With r²SCAN, we obtain for La3CdO (space group Pm-3m, no. 221) a volume of 26 Å³/atom.
Calculations on Ca3Bi2Ge3O12 (space group Ia-3d, no. 230) with r²SCAN yield a volume of 14 Å³/atom.
With rev-vdW-DF2, we obtain for ZrTe5 (space group Cmcm) a volume of 34 Å³/atom.
With HSE, we obtain for Ca2VO4 (space group Fd-3m, no. 227) a volume of 13 Å³/atom.
Calculations on CuCdVO4 (space group Cmcm, no. 63) with r2SCAN+U yield a volume of 13 Å³/atom. In experiments on it, the volume is 12.72 Å³/atom (diffraction).
With r²SCAN, we obtain for Mg2CrGa3 (space group Cmcm, no. 63) a volume of 17 Å³/atom.
With HSE, we obtain for SnSe5 (space group C2/m, no. 12) a volume of 28 Å³/atom.
With r²SCAN, we obtain for SrGaN (space group P4/nmm) a volume of 19 Å³/atom.
With HSE06+D3, we obtain for SrP (space group P-62m) a volume of 27 Å³/atom. In experiments on SrP (P-62m), the volume is 28.14 Å³/atom (diffraction).
Calculations on PaSc2Fe (space group Pnma, no. 62) with r²SCAN yield a volume of 22 Å³/atom.
With r²SCAN, we obtain for Ti5Au2C3 (space group R-3m) a volume of 13 Å³/atom.
Calculations on Ge4SiS6 (space group Cc) with r2SCAN+rVV10 yield a volume of 24 Å³/atom.